Simulation summary

- Pt1 Se4 Ti1 (P3̄m1), +1% equibiaxial strain in (0001): GFN1-xTB (tight binding) (remark: doubtful: it relaxed to a cell whose proportions differ from the given one's by over 8%) electronic density of states near the Fermi level (within about 0.2 eV) 0.851 states/eV per atom, strain energy Es 1.451 meV/atom, mean biaxial stress (tension positive) 1.075 GPa
- ordered PbHf₀.₅Ti₀.₅O₃ (P4/mmm), P = 3 GPa: GGA-PBEsol harmonic average of the effective mass of holes over crystal directions 0.415 m_0
- Ni1 O3 Sc1 (P4mm), lattice fixed to that of ScFeO₃: GGA-PBEsol magnetic moment per atom 0.2 μB/atom
- Ga4Al2N3As3 (P3m1), -3% biaxial strain in the (0001) plane: r2SCAN meta-GGA mean atomic volume 16 Å^3/atom
- Co3 Fe4 Pt1 (Cmmm), under uniaxial strain of +2% in the [010] direction: MACE-MPA-0 (machine-learned potential) strain energy Es 1.351 meV/atom, longitudinal stress in uniaxial tension (+) or compression (−) 1.668 GPa
- ordered AlP₀.₆As₀.₄ (R3m): GW (G0W0@PBE) calculated band gap Eg 2.1 eV
- Al5 N6 Sc1 (C2/m): HSE06 hybrid DFT calculated direct band gap 4.620 eV
- ordered PtPdGe₀.₅Si₁.₅ (Pm), lattice fixed to that of Pt₂Ni₂GeSi₃: WC electronic density of states near the Fermi level (within about 0.2 eV) 0.239 states/eV per atom
- B1 SrSe, under uniaxial strain of -2.4% in the [001] direction: SevenNet-0 (machine-learned potential) mean atomic volume 31 Å^3/atom; vs measured: unstrained SrSe (Fm-3m): volume 30.23 Å³/atom (diffraction)
- cubic BaTiO₃, +1% equibiaxial strain in (111): DFT-LDA calculated direct band gap 1.669 eV; vs measured: unstrained BaTiO3 (Pm-3m): band gap 3.41 eV (thermal gap from high-temperature equilibrium conductivity (above 600 C), conductivity minimum vs PO2)
- Mn3Pd5Sn2 (R-3m): GGA-PBE mean atomic volume 16 Å^3/atom
- Re1 Se8 Ta1 W2 (Pmm2), under uniaxial strain of +1.6% in the [001] direction, other dimensions fixed: PBE+D3(BJ) average nearest-neighbor distance ⟨dNN⟩ 2.538 angstrom, smallest first-neighbour distance of selenium 2.519 angstrom, maximum distance from Se to its first-shell neighbors 2.578 angstrom
- Ba3HfPb2O9 (P4/mmm): SevenNet-l3i5 (machine-learned potential) bulk elastic modulus 118 GPa
- PdPt3 (Fm-3m): GGA-PBEsol enthalpy of formation 0.1 eV/atom
- H1 Li1 O1 (P4/nmm): GW (G0W0@PBE) calculated direct band gap 7.495 eV
- Co3 Ge1 Si2 Ti3 (P6̄), -1% equibiaxial strain in (0001): GGA-PBE calculated band gap Eg 0.0 eV
- Ga1 O4 Ta1 (I4₁/amd): GGA-PBE mean atomic volume 11 Å^3/atom
- MoPt2-type VNi₂, -1% equibiaxial strain in (100): GGA-PBEsol average Fermi velocity 3.408 10⁵ m/s, strain energy Es 3.060 meV/atom, mean biaxial stress (tension positive) -4.176 GPa
- As1 Br1 Na1 Y1 (P4/mmm), -3% equibiaxial strain in (001): GGA-PBEsol calculated band gap Eg 0.0 eV
- TiNbCN (P4/mmm), on the lattice of ZrNbCN: GGA-PBEsol electronic density of states near the Fermi level (within about 0.2 eV) 0.441 states/eV per atom, average Fermi velocity 6.507 10⁵ m/s
- ordered Zr₀.₅Ti₀.₅Ge (Pmmn): GGA-PBEsol enthalpy of formation -0.6 eV/atom
- Ag3 P7 Pb1 (P2₁/m): r2SCAN meta-GGA harmonic average of the effective mass of holes over crystal directions 0.575 m_0
- W2CoNi (Pmmm): GGA-PBEsol mean atomic volume 13 Å^3/atom
- Ba2 Ca1 Cl6 (I4/mmm): PET-MAD-S 1.6 (machine-learned potential) (remark: without LO-TO splitting) highest optical phonon frequency at Γ 346 cm^-1
- gamma-WO₃, under uniaxial strain of -1.6% in the [001] direction: GGA-PBE (remark: doubtful: the cells may differ in a second way, such as a distortion that only some of them made, so their differences needn't come from the stated change) calculated direct band gap 1.428 eV; vs measured: unstrained WO3 (P21/c): smallest direct gap 3.5 eV (direct optical gap, photoelectrochemical)
- ordered Hf₀.₇₅Zr₀.₂₅O₂ (Pmm2): r²SCAN+rVV10 (remark: doubtful: it includes the strain energy of another functional's geometry) enthalpy of formation -3.8 eV/atom
- O6 Ru1 Sr2 Ti1 (P4/mmm), (001) biaxial strain, ε∥ = -2.25%, ε⊥ = 0: SevenNet-0 (machine-learned potential) strain energy Es 15.48 meV/atom, mean biaxial stress (tension positive) -9.564 GPa
- Pt1 S2 Se2 Sn1, isolated sheet, in-plane εxx = εyy = +3%: GGA-PBE electron affinity 4.7 eV
- Cu1 O1, isolated sheet, lattice fixed to that of SnO: GGA-PBEsol average nearest-neighbor distance ⟨dNN⟩ 1.822 angstrom, thickness t measured between outermost atomic centres 1.786 angstrom, mean bond length between the Cu site and its 3 nearest neighbours 1.846 angstrom
- B1 In3 P4 (P4̄3m), P = 2 GPa: GLLB-SC CBM effective mass 0.27 m_0
- ordered WS₀.₅Se₁.₅, isolated sheet, in-plane εxx = εyy = +0.5%: SCAN electron work function 5.3 eV
- Ga2 In1 Sb3 (Cm): PET-MAD-S 1.6+D3(BJ) (machine-learned potential) enthalpy of formation -0.2 eV/atom